Simulation summary

Formula	Symmetry	Theory	Volume [Å³ per atom]	observed
AlPbCl₅	C2/c	r²SCAN+rVV10	31.7	-
tetragonal Nb₅Ge₃	-	r2SCAN	16.7	-
CuRu₅V₄	P4/mmm	r2SCAN	13.2	-
AlCo₄CuSe₈	F-43m	r2SCAN	18.2	-
GaAuMg	P-62m	r2SCAN	17.7	volume 17.62 Å³/atom (296 K, diffraction)
Na6Zn(SO4)4·2H2O	P-1	r2SCAN	11.2	-
CuIrTaO6	Pc	r²SCAN+U	11.0	-
MgSO4·5H2O	P-1	r²SCAN+rVV10	8.3	-